DFT results

optB88-vdW run on ordered CsPbCl1.5Br1.5 (space group P-4m2), biaxial ε_∥ = +1%, (001) plane finished: conduction-band effective mass = 0.23 mₑ
GGA-PBE run on A15 Mo3Ge (space group Pm-3n) finished: ρ = 9.828 g cm⁻³, mean NN distance = 2.552 Å, lattice parameter a = 4.957 Å, mean Mo-site bond distance (CN = 14) = 2.880 Å; vs experiment: density 9.7 g/cm³ (cubic), a = 4.93 Å (cubic)
r2SCAN+rVV10 run on Ba2HfMnO6 (space group P4/mmm) (remark: not the ground state) finished: cell volume per atom = 13.0 Å^3/atom
GGA-PBEsol run on calcium zinc oxide CaZnO2 (space group P-4m2), (001) plane strained biaxially by +1.5%, remaining dimensions unchanged finished: strain energy per atom = 6.168 meV/atom, avg. in-plane stress (+ = tension) = 4.940 GPa
MACE-MPA-0 (machine-learned potential) run on scandium orthoaluminate (space group C2/m), uniaxial [010] strain of -2% finished: cell volume per atom = 10.5 Å^3/atom; vs experiment: unstrained ScAlO3 (Pnma): volume 9.30 Å³/atom (293 K, diffraction)
GGA-PBE run on cubic perovskite caesium cadmium fluoride, uniaxially strained by +3.6% along [001], zero transverse strain finished: conduction-band effective mass = 0.41 mₑ
LDA run on WC-type hafnium monosulfide finished: theoretical band-gap energy = 0.00 eV
PBE0@PBE run on hafnium oxysulfide (space group P2_13) finished: theoretical lowest direct bandgap = 5.563 eV
GGA-PBEsol run on Ti4AlN3 MAX phase, biaxial ε_∥ = +2%, (0001) plane finished: lowest q = 0 optical phonon frequency ν_opt (minus sign if imaginary) = 68.08 cm^-1
LDA run on Ge1 N8 Si2 Sn2 Zr1 (space group Pm), uniaxial [001] strain of -1.5% (remark: doubtful) finished: hole effective mass m_h* harmonically averaged over directions = 2.074 mₑ
rVV10 run on Au8 S1 Se6 W1 (space group P3m1), lattice fixed to that of In8WSSe6 finished: mean NN distance = 2.519 Å, first-shell ⟨d⟩ at the Au site = 2.645 Å
PBE+D3(BJ) run on S1 Se1 Sn1, ultrathin sheet, biaxial strain ε_∥ = +3% finished: theoretical band-gap energy = 0.95 eV